Calculated properties

PBE predicts that CoCuBaAs2 (space group I-4m2) (-1% equibiaxial strain in (001)) has an electronic density of states near the Fermi level (within about 0.2 eV) of 0.840 states/eV per atom, a spin polarization P close to the Fermi level of -20.93 %, a highest spin moment of any atom of 0.673 μ_B, a ΔE vs. the undeformed cell of 1.078 meV per atom and an avg. in-plane stress (+ = tension) of -0.775 GPa.
SCAN predicts that Pt2Co2SiGe (space group P3m1) has a calculated E_g of 0.0 eV.
PBE gives CuCo (space group P-6m2) a unit-cell parameter a of 2.499 Å, a lattice parameter c of 4.257 Å, a D_calc of 8.834 g cm⁻³ and a nearest-neighbor distance averaged over all atoms of 2.499 Å.
Tersoff (force field) gives Si (space group C2/m) (+3.6% axial strain in the [100] direction) a mean atomic volume of 21 Å3/atom. Experimentally, unstrained Si (Fd-3m) has a volume of 20.02 Å³/atom (diffraction).
r2SCAN predicts that InGaS3 (space group R3c) (+3% biaxial strain in the (0001) plane) has a ΔE vs. the undeformed cell of 19.60 meV per atom and an avg. in-plane stress (+ = tension) of 4.958 GPa.
PBE0@PBE predicts that AlPS4 (space group I-4) has a calculated E_g of 4.3 eV.
r2SCAN gives diamond-cubic Ge (space group Fd-3m) a mean atomic volume of 23 Å3/atom. Experiment gives it a volume of 22.64 Å³/atom (298 K, diffraction).
WC predicts that a sheet of Bi4Te3Se3 (+0.75% biaxial strain in its plane) has a hole effective mass (harmonic mean over directions) of 1.517 m0.
B3LYP predicts that Ag2KPS4 (space group I-42m) (+3% biaxial strain parallel to (100), zero out-of-plane strain) has a calculated minimum direct band gap of 3.273 eV.
PET-OMat-S (machine-learned potential) gives Sn2ZrBa3O9 (space group P4/mmm) (under 2 GPa) a mean atomic volume of 15 Å3/atom.
PBEsol gives Sn2CdMgO6 (space group Pmn21) a first-shell O bond distance (max.) of 2.453 Å.
PBE predicts that AuAl3 (space group Fm-3m) (on the lattice of AuGa3) (remark: doubtful) has an electronic density of states near the Fermi level (within about 0.2 eV) of 0.342 states/eV per atom.
PBE gives GeSi13 (space group R3m) (-2% equibiaxial strain in (0001)) a mean atomic volume of 20 Å3/atom.
PBE+D3(BJ) gives WMoS4 (space group P-3m1) (-1% biaxial strain in the (0001) plane) a strain perpendicular to the (0001) plane of 0.342 %.
MACE-MPA-0 (machine-learned potential) gives VRbCl3 (space group P63/mmc) (+1.5% equibiaxial strain in (0001)) a ΔE vs. the undeformed cell of 1.190 meV per atom and an avg. in-plane stress (+ = tension) of 0.411 GPa.
LDA gives ordered Mg0.25Zn0.75Se (space group Pm-3m) a bulk modulus B of 84 GPa.
PBEsol gives LiCuGa2S4 (space group Ama2) (remark: doubtful) a nearest-neighbor distance averaged over all atoms of 2.246 Å.
r²SCAN+rVV10 predicts that tungstenite (WS2) (space group P63/mmc) has a mean atomic volume of 18 Å3/atom. In the lab, it shows a volume of 17.68 Å³/atom (diffraction).
PBEsol gives cubic CdTe (-1% equibiaxial strain in (001)) (remark: without LO-TO splitting) a highest Γ-point phonon frequency of 145 cm-1. Measurements on unstrained CdTe (F-43m) find a highest zone-centre phonon of 141 cm⁻¹ (Raman scattering).
HSE06 predicts that an atomically thin sheet of Sc2P2SeS3Te2 (remark: doubtful) has an electron affinity (EA) of 5.1 eV.
HSE06@PBE gives an atomically thin sheet of ordered MoSe1.75S0.25 (ε_biax = -1% in plane) (remark: doubtful) an ionization energy of 5.3 eV.
PBEsol gives ordered NiGe0.625Si0.375 (space group Pm) (remark: doubtful: it includes the strain energy of another functional's geometry) a ΔH_f of -0.4 eV per atom.
PET-OMat-S+D3(BJ) (machine-learned potential) predicts that ZrBr4 (space group P2/c) (+3% equibiaxial strain in (001)) has a ΔE vs. the undeformed cell of 3.154 meV per atom and an avg. in-plane stress (+ = tension) of 0.452 GPa.
PET-MAD-S 1.6 (machine-learned potential) gives a sheet of MoReS2Se2 (+1.5% uniaxial strain in its plane, at right angles to a shortest lattice vector) a ΔE vs. the undeformed cell of 1.219 meV per atom and a uniaxial membrane stress (negative in compression) of 0.861 N/m.